First-principles data

At the PBEsol level, CsCl-type AgLa (space group Pm-3m, no. 221) shows a cell volume per atom of 26.4 A^3/atom. When it is measured, the volume is 26.58 Å³/atom (diffraction).
At the PBE level, tetragonal NaSrGa6 (space group P4/mmm, no. 123) shows a density of 5.093 g/cm^3, an average nearest-neighbor distance of 3.048 Å, a lattice constant a of 4.448 Å, a unit-cell edge length c of 8.718 Å and a Sr-site bond length averaged over the 12 nearest neighbours of 3.191 Å.
At the PBEsol level, NaNbSe3 (space group R3c) shows a lowest zone-center optical phonon frequency (negative if imaginary) of 16.03 cm⁻¹.
At the optB86b-vdW level, Al5Co2MnPtNi (space group Pm) (on the lattice of Fe5Co2MnPtNi) shows an average DOS within approximately ±0.2 eV of the Fermi level of 0.389 states/eV per atom, a spin polarization near the Fermi level of -10.54 % and a largest local spin magnetic moment μ_spin of 1.093 μB.
According to PBE, an ultrathin sheet of HfSSe (strained +1.6% along both in-plane axes) (remark: without LO-TO splitting) has a highest phonon wavenumber at q = 0 (without LO–TO splitting) of 295 cm⁻¹.
At the r2SCAN level, tetragonal Rb2SnBrClI4 (space group I4mm, no. 107) (in the unit cell of Cs2SnBrClI4) (remark: doubtful) shows a hole effective mass (harmonic mean over directions) of 0.862 m_0.
According to PET-OMat-S (machine-learned potential), rhombohedral SnSi6Ge7 (space group R3, no. 146) has a polycrystalline shear modulus in the Voigt-Reuss-Hill approximation of 47.66 GPa, a polycrystalline Young's modulus (Hill) of 115.7 GPa, an elastic tensor component C11 of 137.5 GPa, an elastic tensor component C12 of 36.04 GPa, an elastic tensor component C13 of 28.03 GPa and an elastic tensor component C33 of 146.5 GPa.
At the LDA level, trigonal Zn7HgS8 (space group P3m1, no. 156) shows a hole effective mass (harmonic mean over directions) of 0.402 m_0.
According to PBEsol, BaSnS2 (space group P21/c) has a cell volume per atom of 28.1 A^3/atom. Measurements on it find a volume of 28.57 Å³/atom (diffraction).
According to mBJ, cubic Ba2ZrSnO6 (space group Fm-3m, no. 225) (in the unit cell of Ba2TiSnO6) has a conduction-band effective mass of 1.28 m_0.
At the GFN1-xTB (tight binding) level, orthorhombic GeSi8C (space group Imm2, no. 44) shows a lowest zone-center optical phonon frequency (negative if imaginary) of 81.79 cm⁻¹.
According to PW91, C40 chromium disilicide (space group P6_222, no. 180) has a cell volume per atom of 12.0 A^3/atom. In the lab, it shows a volume of 12.02 Å³/atom (diffraction).
At the r2SCAN level, tetragonal La2TiVO6 (space group P4/mmm, no. 123) shows a magnetization M of 0.22 μ_B/atom.
According to r2SCAN, Zn4S3O (space group Cm) has a calculated minimum direct band gap of 1.225 eV.
At the PBEsol level, orthorhombic Ba2YTaF12 (space group C222, no. 21) (+2% uniaxial deformation along [010], cell otherwise fixed) shows an E_strain of 1.389 meV/atom and a uniaxial stress (tension positive) of 2.151 GPa.
According to PBE, tetragonal Sr2HfMnO6 (space group P4/mmm, no. 123) (uniaxially strained by -3% along [001]) (remark: not the ground state; doubtful) has an average DOS within approximately ±0.2 eV of the Fermi level of 0.169 states/eV per atom, a spin polarization near the Fermi level of 91.40 % and an E_strain of 12.13 meV/atom.
According to HSE06@PBE, tetragonal Al3PAs2 (space group I-4m2, no. 119) has a calculated VBM–CBM gap of 2.15 eV.
At the PET-OMAD-S (machine-learned potential) level, cubic HfZr3N4 (space group Pm-3m, no. 221) shows a polycrystalline shear modulus in the Voigt-Reuss-Hill approximation of 141.3 GPa, a polycrystalline Young's modulus (Hill) of 356.3 GPa, an elastic tensor component C11 of 547.8 GPa, an elastic tensor component C12 of 99.35 GPa and an elastic tensor component C44 of 102.8 GPa.
At the PBEsol level, rhombohedral MgAl (space group R-3m, no. 166) (+1.5% uniaxial deformation along [1-100], cell otherwise fixed) shows an average nearest-neighbor distance of 2.975 Å, a shortest Mg–neighbor distance in the first coordination shell of 2.975 Å and a maximum first-shell Mg–neighbour separation r_max of 3.069 Å.
According to PBEsol, monoclinic Ga4Al2P3As3 (space group Cm, no. 8) (uniaxially strained by +2% along [010]) has a hole effective mass (harmonic mean over directions) of 0.194 m_0.
At the Stillinger-Weber (force field) level, HgTe (space group P6422) shows a lowest zone-center optical phonon frequency (negative if imaginary) of 15.11 cm⁻¹.
According to PBEsol, hexagonal ScCd2InO5 (space group P6_3/mmc, no. 194) (remark: without LO-TO splitting) has a highest phonon wavenumber at q = 0 (without LO–TO splitting) of 613 cm⁻¹.
According to PBE, WO3 (space group P4/nmm) (-4.5% biaxial strain in the (110) plane, other dimensions held) (remark: without LO-TO splitting) has a highest phonon wavenumber at q = 0 (without LO–TO splitting) of 1161 cm⁻¹.
At the SevenNet-l3i5 (machine-learned potential) level, orthorhombic Mg14SiAs (space group Amm2, no. 38) (remark: without LO-TO splitting) shows a highest phonon wavenumber at q = 0 (without LO–TO splitting) of 235 cm⁻¹.